Sr2NaSiI (P4mm) (+1% uniaxial strain along [001]) was studied in PET-OMat-S (machine-learned potential) (remark: without LO-TO splitting), where its highest zone-center phonon frequency equals 239 cm-1.

PtTiRb4Cl12 (P-3m1) was studied in PET-MAD-S 1.6+D3(BJ) (machine-learned potential) (remark: without LO-TO splitting), where its highest zone-center phonon frequency equals 360 cm-1.

caesium hexafluorotitanate (P-3m1) (-1.5% biaxial strain in the (0001) plane) was studied in DFT (PBEsol) (remark: without LO-TO splitting), where its highest zone-center phonon frequency equals 580 cm-1.

CoRuSi4 (P4/mmm) was studied in DFT (PBE) (remark: without LO-TO splitting), where its highest zone-center phonon frequency equals 370 cm-1.

Within SevenNet-0 (machine-learned potential), alpha-Zr (P63/mmc) (remark: without LO-TO splitting) is found to have a highest zone-center phonon frequency of 100 cm-1.

B32 CdLi was studied in DFT (PBE) (remark: without LO-TO splitting), where its highest zone-center phonon frequency equals 315 cm-1.

Within r2SCAN meta-GGA, LaFeSi (P4/nmm) (-3% uniaxial strain along [001]) (remark: without LO-TO splitting) is found to have a highest zone-center phonon frequency of 378 cm-1.

Within r2SCAN meta-GGA, LaPtAl3 (I4mm) (remark: without LO-TO splitting) is found to have a highest zone-center phonon frequency of 332 cm-1.

Within r2SCAN meta-GGA, CaC2-type lutetium dicarbide (remark: without LO-TO splitting) is found to have a highest zone-center phonon frequency of 1667 cm-1.

Within PBE+D3(BJ), AlGaAsSb (R3m) (remark: without LO-TO splitting) is found to have a highest zone-center phonon frequency of 360 cm-1.

Within PET-OMAD-S (machine-learned potential), R8 elemental silicon (+1% uniaxial strain along [0001], other dimensions held) (remark: without LO-TO splitting) is found to have a highest zone-center phonon frequency of 480 cm-1. Measurements on unstrained Si (Fd-3m) find a highest zone-centre phonon of 520.9 cm⁻¹ (Raman).

Within DFT-LDA, chalcopyrite silver indium diselenide (remark: without LO-TO splitting) is found to have a highest zone-center phonon frequency of 211 cm-1. Experiment gives it a highest zone-centre phonon of 219 cm⁻¹ (single crystal, polarised far-infrared reflectivity at room temperature).